Computed values

r²SCAN gives Li₂PdGa (F4̄3m) (remark: metallic, and in good metals electrons carry most of the heat) a Wiedemann–Franz electronic thermal conductivity at 300 K of 83 W/(m·K), a B/G of 2.48, a speed of longitudinal sound waves of 4.49 km s⁻¹, a S-wave velocity VS of 2.30 km s⁻¹, a Debye-averaged speed of sound of 2.57 km s⁻¹, a Debye temperature θD of 319 K and an amorphous limit of the lattice thermal conductivity of 0.88 W/(m·K).

r2SCAN+U+rVV10 predicts that Cs2InVBr6 (Fm-3m) has a NN V–Br separation of 2.56 angstrom, a NN In–Br separation of 3.02 angstrom and a NN Cs–Br separation of 3.95 angstrom.

HSE06 predicts that Rb₃Ag₂CrBr₉ (P3̄m1) has a calculated bandgap energy of 0.00 eV.

r2SCAN+U predicts that FeW(PO₄)₂ (P2₁/m) has a NN P–O separation of 1.50 angstrom, a NN Fe–O separation of 1.96 angstrom and a NN W–O separation of 2.01 angstrom.

r²SCAN predicts that Hf5Rh6In (Immm) has a real part of the dielectric constant at a wavelength of 633 nm of 1.8 and an imaginary permittivity ε″ at 633 nm of 14.

r²SCAN gives Ca₂MnCu₃As₄ (P4̄m2) a manganese 3d occupation number per atom of 5.6, an occupied Mn 3d band centre relative to EF of -3.38 eV, a copper 3d occupation number per atom of 9.7, an occupied Cu 3d band centre relative to EF of -3.49 eV, an arsenic 4s occupation number per atom of 1.8 and an occupied As 4s band centre relative to EF of -11.54 eV.

When K2Cu2(SO4)3 (P212121) is measured, the volume is 14.09 Å³/atom (293 K, diffraction). r²SCAN gives K2Cu2(SO4)3 (P212121) a cell volume per atom of 14.2 Å^3/atom.

r²SCAN predicts that HoPd2Ge (Pnma) has a NN Pd–Ge separation of 2.51 angstrom and a NN Ho–Ge separation of 2.97 angstrom.

r²SCAN predicts that Nb6GaAl (Pm-3) has an ωp of 4.27 eV, an RMS Fermi velocity of 2.88 ×10⁵ m/s and a bulk resistivity × electron mean free path of 8.45 ×10⁻¹⁶ Ω m².

r²SCAN predicts that LaYNi₄Sn₂ (P6̄m2) has an optical reflectivity R at 450 nm of 41 %, an optical reflectivity R at 550 nm of 47 %, an optical reflectivity R at 633 nm of 51 % and an optical reflectivity R at 650 nm of 51 %.

r²SCAN predicts that Sc3Ru2In (P4/mmm) has an incompressibility of 113 GPa.

r²SCAN predicts that Cs₂AmF₆ (P3̄m1) has a conduction-band density-of-states effective mass of 18 mₑ, an effective density of states in the conduction band at 300 K of 1.9e+21 per cm³, an energy separation to the next conduction band of the same spin of 0.08 eV, an energy of the opposite-spin conduction band minimum above the CBM of 1.90 eV, a hole effective mass of 46 mₑ and a mdh* of 16 mₑ.

r²SCAN gives CuZr₂S₄ (Fd3̄m) a shear modulus G of 33.1 GPa, a Young's modulus of 88.9 GPa, a Poisson's ratio (μ) of 0.34, a calculated density of 4.42 g/cm^3, a modulus of hydrostatic compression of 94.6 GPa and a universal anisotropic index of 0.02.

r²SCAN gives MgRh₆Al₅ (Immm) an unscreened intraband plasma energy of 4.53 eV, a lowest unscreened intraband plasma energy over electric-field directions of 4.41 eV, a lowest bulk plasmon energy of 19.50 eV, a solar absorptance αs (opaque) of 46 %, a visible light transmittance of a 10 nm film of 27 % and a width of the hyperbolic region of 0.00 eV.

r2SCAN+rVV10 gives Rb3ScU2Se6 (C2/m) a conduction-band density-of-states effective mass of 0.61 mₑ, an effective density of states in the conduction band at 300 K of 1.2e+19 per cm³, an energy separation to the next conduction band of the same spin of 0.36 eV, an energy of the opposite-spin conduction band minimum above the CBM of 0.30 eV, a hole effective mass of 2.3 mₑ and a mdh* of 5.7 mₑ.

r2SCAN+rVV10 gives Ra2CdSb2 (Ibam) a cadmium 4d occupation number per atom of 10, an occupied Cd 4d band centre relative to the VBM of -8.95 eV, an antimony 5s occupation number per atom of 1.8, an occupied Sb 5s band centre relative to the VBM of -8.30 eV, an antimony 5p occupation number per atom of 4.8 and an occupied Sb 5p band centre relative to the VBM of -1.37 eV.